Simulation summary

r2SCAN+rVV10 predicts that rocksalt lanthanum monotelluride has a heat of formation of -1.84 eV/atom. In the lab, it shows a formation enthalpy of -279.2 kJ/mol (298 K, Knudsen effusion mass spectrometry).
r²SCAN predicts that Lu3BiSb2 (P-3m1) has a heat of formation of -1.11 eV/atom.
r²SCAN predicts that demicheleite-(I) (bismuth thioiodide) has a heat of formation of -0.49 eV/atom. When it is measured, the formation enthalpy is -120 kJ/mol (at 298 K, by electromotive force measurements).
GGA-PBEsol predicts that LaFe6Pd2TlSb24 (P2) has a heat of formation of -0.25 eV/atom.
r²SCAN predicts that SmMnGa (Pnma, No. 62) has a heat of formation of -0.49 eV/atom.
r2SCAN+rVV10 predicts that GaAl2P3 (R3m, No. 160) has a heat of formation of -0.65 eV/atom.
r2SCAN+rVV10 predicts that LiAgTe (F-43m, No. 216) has a heat of formation of -0.60 eV/atom.
vdW-DF3-opt2 gives Li4Bi3 (I4/mmm, No. 139) a heat of formation of -0.41 eV/atom.
r2SCAN+rVV10 gives KBa3Hg2Sb2O12 (Pn-3m, No. 224) a heat of formation of -1.73 eV/atom.
r2SCAN+rVV10 gives ZnIn2SnP4 (I-42m, No. 121) a heat of formation of -0.30 eV/atom.
HSE predicts that SbBO4 (I41/amd, No. 141) has a heat of formation of -1.65 eV/atom.
r²SCAN gives Nb3Re (Pm-3n, No. 223) a heat of formation of -0.16 eV/atom.